Benchmark for Na3GaS3 (P21/c)

Volume: calculated: r2SCAN 22.24 Å³/atom | lab: 22.40 Å³/atom (diffraction)